Calculated properties

According to PBEsol, Ge1 Rh2 (space group P-62m, hexagonal) has a ΔE_f of -0.38 eV atom⁻¹.
According to r²SCAN+rVV10, Ge1 In1 S1 (space group R-3m, rhombohedral) (remark: without LO-TO splitting) has a maximum zone-center phonon frequency (no LO-TO splitting) of 293 cm^-1.
At the r2SCAN level, Cs1 F5 K1 O1 Rb1 Ti1 (space group Imm2, orthorhombic) (remark: doubtful) shows an electron band mass of 8.11 mₑ.
According to HISS, Ti4CN (space group I-4m2) has a density of states within about 0.2 eV of the Fermi energy of 0.330 states/eV per atom.
At the GAM level, Be2 Cd1 Se4 Zn1 (space group P3m1, trigonal) shows a lowest zone-center optical phonon frequency (negative if imaginary) of 36.69 cm^-1.
According to r2SCAN, Ga2 Hf5 N2 Zr1 (space group Amm2, orthorhombic) has a lowest zone-center optical phonon frequency (negative if imaginary) of 89.93 cm^-1.
At the r2SCAN level, orthorhombic MgSiN₂ (space group Pna2₁, orthorhombic) shows a lattice parameter a of 5.272 Å, a lattice parameter b of 6.453 Å, a lattice constant c of 4.985 Å, a ρ_calc of 3.149 g/cm3, a mean nearest-neighbour distance of 1.822 Å and an average distance between Si and its 4 nearest neighbours of 1.748 Å. Experimentally, it has a = 5.282, b = 6.459, c = 4.986 Å (293 K, powder XRD, on the paper's own axes) and a density of 3140 kg/m³, or 3.14 g/cm³ (ceramic, 300 K).
According to r2SCAN, ordered CdS₀.₇₅Te₀.₂₅ (space group Pm, monoclinic) has a volume of 27.6 Å3/atom.
At the HSE06 level, MoW3 (space group Immm) shows a volume of 15.7 Å3/atom.
According to LDA, Hf1 Pd1 Sc2 (space group P4/mmm, tetragonal) (lattice parameters set to Sc₂HfCu values) has a density of states within about 0.2 eV of the Fermi energy of 1.259 states/eV per atom and a mean carrier speed at the Fermi energy of 2.576 10⁵ m/s.
At the r²SCAN0 level, As2 Cu1 Ga3 Se2 (space group P-4m2, tetragonal) shows a calculated minimum direct band gap of 1.954 eV.
According to mBJ, Ca1 Cl6 In2 Pb1 (space group R3, rhombohedral) has a calculated minimum direct band gap of 3.978 eV.
At the PBEsol level, Al4 Ni1 Pb1 (space group P4/mmm, tetragonal) shows a bulk modulus K of 61 GPa.
According to r2SCAN, CsRbAsBr5 (space group Imm2) has a ρ_calc of 3.716 g/cm3, a mean nearest-neighbour distance of 2.855 Å, a lattice parameter a of 7.974 Å, a lattice parameter b of 8.026 Å, a lattice constant c of 9.673 Å and an average distance between Cs and its 10 nearest neighbours of 3.783 Å.
At the HSE06 level, La1 Mo1 N3 (space group Cmcm, orthorhombic) shows a calculated band gap E_g of 1.85 eV.
According to vdW-DF3-opt2, Mo1 Si4 Ti3 (space group Pmm2, orthorhombic) has a density of states within about 0.2 eV of the Fermi energy of 0.521 states/eV per atom.
At the EV93 level, ZnCrO4 (space group P2/c) (remark: doubtful) shows a one-third of the trace of the high-frequency dielectric tensor of 8.812 and a n_avg (long-wavelength limit, mean over directions) of 2.969.
According to PBEsol, As1 Ga3 P2 (space group P-4m2, tetragonal) has a ΔE_f of -0.37 eV atom⁻¹.
At the LAK level, Ge3 Mo1 Si1 W1 (space group Cm, monoclinic) shows a density of states within about 0.2 eV of the Fermi energy of 0.096 states/eV per atom.
According to PET-OMat-S (machine-learned potential), Co2 Cu1 Ti3 (space group P4/mmm, tetragonal) ((001) biaxial strain, ε = +1.5%) has a volume of 13.8 Å3/atom.
At the r2SCAN level, Al4 Bi1 P1 Sb2 (space group P-4m2, tetragonal) shows a calculated minimum direct band gap of 0.845 eV.
According to PET-OMAD-S (machine-learned potential), Y2ScInN4 (space group I4/mmm) (remark: without LO-TO splitting) has a maximum zone-center phonon frequency (no LO-TO splitting) of 523 cm^-1.
At the r²SCAN-L level, As2 Mo1 (space group P6₃/mmc, hexagonal) shows a volume of 19.4 Å3/atom. When As2 Mo1 (C2) is measured, the volume is 16.77 Å³/atom (diffraction).
At the PET-OMat-S (machine-learned potential) level, SrMg2PtCd (space group I4mm) shows an elastic stiffness c44 of 21.78 GPa, a polycrystalline Poisson's ratio ν (Hill average) of 0.324, a longitudinal wave speed c_L in a polycrystal of 3.277 km s⁻¹, a S-wave velocity of the polycrystalline material of 1.672 km s⁻¹ and a Debye temperature from elastic constants of 190.7 K.